Simulation summary

1. Li2PtGa (space group F-43m, no. 216), -1.5% isotropic strain within the (110) plane: DFT (PBEsol) density of states within about 0.2 eV of the Fermi level 0.333 states/eV per atom, mean Fermi velocity 8.771 10⁵ m/s, energy relative to the unstrained cell 3.648 meV/atom, mean in-plane stress, positive in tension -2.973 GPa
2. L10 AgAu (space group P4/mmm, no. 123): r2SCAN meta-GGA density of states within about 0.2 eV of the Fermi level 0.278 states/eV per atom, mean Fermi velocity 12.81 10⁵ m/s
3. HfPdSi4 (space group F222, no. 22), pressure: 20 GPa: r2SCAN+rVV10 density of states within about 0.2 eV of the Fermi level 0.421 states/eV per atom
4. NiAs-type TiTe (space group P63/mmc): WC density of states within about 0.2 eV of the Fermi level 0.723 states/eV per atom
5. Hf2SSe2Te (space group P3m1, no. 156): DFT-LDA density of states within about 0.2 eV of the Fermi level 0.195 states/eV per atom
6. AgCuSn (space group I4mm, no. 107), pressure: 4 GPa: DFT (PBEsol) density of states within about 0.2 eV of the Fermi level 0.266 states/eV per atom, mean Fermi velocity 10.67 10⁵ m/s
7. Cu (space group Fm-3m, no. 225): r2SCAN meta-GGA density of states within about 0.2 eV of the Fermi level 0.291 states/eV per atom, mean Fermi velocity 11.39 10⁵ m/s
8. Ge2Ga2Te5 (space group P-3m1, no. 164): DFT (PBEsol) density of states within about 0.2 eV of the Fermi level 0.431 states/eV per atom
9. WMoN2 (space group Pmm2): RPBE density of states within about 0.2 eV of the Fermi level 0.544 states/eV per atom, mean Fermi velocity 5.231 10⁵ m/s
10. MoTaS2Se2 (space group P3m1, no. 156): vdW-DF-C09 density of states within about 0.2 eV of the Fermi level 0.440 states/eV per atom
11. Li2PdIn (space group F-43m, no. 216): DFT (PBEsol) density of states within about 0.2 eV of the Fermi level 0.366 states/eV per atom, mean Fermi velocity 8.963 10⁵ m/s, Drude plasma energy (mean over directions) 7.234 eV, resistivity times mean free path, ρλ (mean over directions) 8.914 10⁻¹⁶ Ω m²
12. TaWMo (space group P3m1, no. 156): DFT (PBEsol) density of states within about 0.2 eV of the Fermi level 0.790 states/eV per atom, mean Fermi velocity 5.496 10⁵ m/s
13. PtFe (space group R-3m, no. 166), shear strain of +4.5% between the [0001] and [1-100] directions: DFT (PBEsol) density of states within about 0.2 eV of the Fermi level 0.840 states/eV per atom, mean Fermi velocity 4.196 10⁵ m/s, spin polarisation near the Fermi level -54.14 %, largest spin moment on one atom 2.935 μB [lab value: unstrained PtFe (P4/mmm): ordered moment 2.8 μB (for Fe)]
14. LaInPb (space group I4_1md, no. 109): revPBE density of states within about 0.2 eV of the Fermi level 0.643 states/eV per atom
15. Ta2Si3C3Sn2 (space group R3m, no. 160), same cell size and shape as Ge2Si3C3Sn2: rev-vdW-DF2 density of states within about 0.2 eV of the Fermi level 0.638 states/eV per atom
16. Ga2InAsSb2 (space group I-4m2, no. 119): r2SCAN meta-GGA (remark: doubtful: the k-mesh, or the interpolation on it, may be too coarse) density of states within about 0.2 eV of the Fermi level 0.358 states/eV per atom
17. InGaNSb (space group R3m), -1% biaxial strain in the (0001) plane: DFT (PBEsol) density of states within about 0.2 eV of the Fermi level 0.240 states/eV per atom, mean in-plane stress, positive in tension -1.419 GPa
18. TaWCo6 (space group P-6m2), +1.5% biaxial strain in the (0001) plane, other dimensions held: rSCAN density of states within about 0.2 eV of the Fermi level 0.898 states/eV per atom
19. ScVS2Se2 (space group P3m1, no. 156): DFT-LDA density of states within about 0.2 eV of the Fermi level 0.528 states/eV per atom, spin polarisation near the Fermi level -14.56 %, largest spin moment on one atom 0.724 μB
20. Zr4MgGeC2 (space group P-6m2, no. 187): DFT (PBE) density of states within about 0.2 eV of the Fermi level 0.578 states/eV per atom
21. white tin (Sn): DFT (PBE) density of states within about 0.2 eV of the Fermi level 0.500 states/eV per atom, mean Fermi velocity 12.35 10⁵ m/s
22. TiNi2Zn (space group Fm-3m, no. 225): LAK density of states within about 0.2 eV of the Fermi level 0.732 states/eV per atom, mean Fermi velocity 3.726 10⁵ m/s
23. Zn2CuGeO4 (space group R3m, no. 160): DFT-LDA density of states within about 0.2 eV of the Fermi level 0.353 states/eV per atom
24. FeTaP2I2 (space group P-6m2, no. 187): PBE+D3(BJ) density of states within about 0.2 eV of the Fermi level 0.611 states/eV per atom, spin polarisation near the Fermi level -38.13 %, largest spin moment on one atom 1.458 μB